DFT results

HSE06 run on trigonal CaBi2O6 (P-31m), -1% biaxial strain parallel to (0001) finished: lowest optical phonon at the zone centre (negative if imaginary) = 78.97 cm⁻¹
MACE-MPA-0 (machine-learned potential) run on Ba2In2O5 (Ima2), +1% biaxial strain in the (001) plane finished: energy relative to the unstrained cell = 1.844 meV/atom, mean in-plane stress, positive in tension = 1.637 GPa
r2SCAN run on rhombohedral ScInSe2 (R3m) finished: formation energy = -1.36 eV/atom
r2SCAN run on orthorhombic HgZn2Te3 (Imm2) finished: calculated band gap = 0.87 eV
PBEsol run on tetragonal NaCuC2 (P4/mmm), +2% biaxial strain in (110), no Poisson relaxation finished: lowest optical phonon at the zone centre (negative if imaginary) = 92.19 cm⁻¹
r2SCAN run on zincblende InSb finished: lattice constant a = 6.556 Å, density = 5.576 g/cm³, mean distance to the nearest neighbour = 2.839 Å, mean distance from In to its 4 nearest neighbours = 2.839 Å; vs observed: a = 6.5 Å (single crystal), density 5.775 g/cm³ (298 K)
r2SCAN run on cubic Ba3MgO (Pm-3m), -2% biaxial strain parallel to (001) finished: density = 4.330 g/cm³, mean distance to the nearest neighbour = 2.997 Å, shortest distance from Ba to its first shell of neighbours = 2.741 Å, longest distance from Ba to its first shell of neighbours = 2.886 Å, strain normal to the (001) plane = 3.170 %
LAK run on ScPdCdZn (F-43m) finished: density of states within about 0.2 eV of the Fermi level = 0.565 states/eV per atom, mean Fermi velocity = 5.619 10⁵ m/s
PBEsol+DMFT run on tetragonal Y3RuNi2 (P4/mmm) finished: largest lasting moment of a d shell in the paramagnet = 0.070 μB, largest instantaneous moment of a d shell = 1.453 μB, mass enhancement of the quasiparticles = 1.205
rigid-ion Morse (force field) run on orthorhombic Ba2SrO3 (Cmcm) finished: bulk modulus = 60 GPa
HSE06 run on tetragonal Cs2CaMgSb2 (P-4m2) finished: calculated smallest direct gap = 1.842 eV
LDA run on Ba2IrNiO6 (Fm-3m) finished: density of states within about 0.2 eV of the Fermi level = 0.649 states/eV per atom, spin polarisation near the Fermi level = 16.48 %, largest spin moment on one atom = 1.551 μB
r2SCAN run on cubic Sr3GaO (Pm-3m) finished: density = 4.309 g/cm³, mean distance to the nearest neighbour = 2.773 Å, lattice constant a = 5.121 Å, mean distance from the Sr site to its 2 nearest neighbours = 2.561 Å
PBEsol run on Ti3Zn2Al (Cmmm) finished: calculated band gap = 0.00 eV
WC run on monoclinic Nb5Hf (C2/m), -1% uniaxial strain parallel to [100] finished: calculated band gap = 0.00 eV
r2SCAN run on LaTaAs2 (R-3m) finished: volume = 22.5 Å³/atom
SCAN run on Ti2CSi (P63/mmc) (remark: doubtful) finished: density of states within about 0.2 eV of the Fermi level = 0.374 states/eV per atom
PBEsol run on tetragonal Cs2MgH4 (I4/mmm), -1.2% biaxial strain parallel to (100) finished: static dielectric constant = 8.8
PBEsol run on wolframite InTaO4 (P2/c), +0.5% biaxial strain parallel to (001) (remark: without LO-TO splitting) finished: highest zone-center phonon frequency = 795 cm-1; vs observed: unstrained InTaO4 (P2/c): highest zone-centre phonon 829 cm⁻¹ (powder, Raman scattering)
GFN1-xTB (tight binding) run on hexagonal close-packed Ti, +1% uniaxial strain parallel to [11-20] (remark: without LO-TO splitting) finished: highest zone-center phonon frequency = 306 cm-1
HSE06 run on chalcopyrite AgGaS2, +0.75% uniaxial strain parallel to [001] finished: calculated smallest direct gap = 2.221 eV, energy relative to the unstrained cell = 0.140 meV/atom, uniaxial stress, positive in tension = 0.273 GPa; vs observed: unstrained AgGaS2 (chalcopyrite, I-42d): band gap 2.69 eV (300 K, direct)
PET-OMat-S (machine-learned potential) run on trigonal K2PbSnSb2 (P3m1) finished: bulk modulus = 19 GPa
rSCAN run on tetragonal KNbO3, -3% uniaxial strain parallel to [001] finished: energy relative to the unstrained cell = 4.726 meV/atom, uniaxial stress, positive in tension = -4.128 GPa
OFR2 run on cubic Pb2AlTaO6 (Fm-3m), -3% biaxial strain in (001), no Poisson relaxation finished: energy relative to the unstrained cell = 33.49 meV/atom, mean in-plane stress, positive in tension = -15.88 GPa